First-principles data

Task: estimate the PBEsol result for CdZnSSe (space group P3m1) ((0001) biaxial strain, ε = -0.75%).
Answer: volume 23.6 A^3/atom

Task: estimate the SCAN result for WMoTe4 (space group Cm) (+1% biaxial strain in the (100) plane).
Answer: calculated minimum vertical band gap 1.059 eV

Task: estimate the LDA result for GeScInTe4 (space group R3m).
Answer: bulk modulus B_0 40 GPa

Task: estimate the PBE result for Sr2PbTi3O9 (space group P4/mmm).
Answer: volume 12.3 A^3/atom

Q: What does WC give for NbN (space group P63mc)?
A: The electronic density of states near the Fermi level (within about 0.2 eV) is 0.294 states/eV per atom and the Fermi velocity averaged over the Fermi surface is 3.240 10⁵ m/s.

As measured, Ni2In (P63/mmc) at ambient pressure has a volume of 12.97 Å³/atom (diffraction).
Q: What does PBEsol give for hexagonal Ni2In (space group P63/mmc) (at a pressure of 10 GPa)?
A: The volume is 12.7 A^3/atom.

Q: What does PBEsol give for Mg2Cd3Zn3O8 (space group P3m1) (uniaxial strain ε = +2.4% along [0001])?
A: The mean transverse strain ε_trans is -0.911 %.

Task: estimate the PBE result for MnNbO4 (space group I-4m2).
Answer: enthalpy of formation -2.23 eV/atom

Q: What does HSE06@PBE give for KLaSn2O6 (space group P4/mmm) (at 5 GPa)?
A: The calculated band gap E_g is 3.14 eV.

Q: What does PBEsol give for ScGa2AlN4 (space group P-42m) ((001) biaxial strain, ε = +0.5%)?
A: The out-of-plane strain ε_⊥ for the (001) orientation is -0.641 %.

Experimentally, HfO2 (monoclinic, P21/c) has a formation enthalpy of -1144.7 kJ/mol, or -3.9547 eV/atom (298 K).
Q: What does PBEsol give for HfO2 (space group P3221)?
A: The enthalpy of formation is -3.28 eV/atom.

Q: What does optB88-vdW give for AgCrO2 (space group C2/m)?
A: The total magnetic moment per atom is 0.00 Bohr magnetons per atom.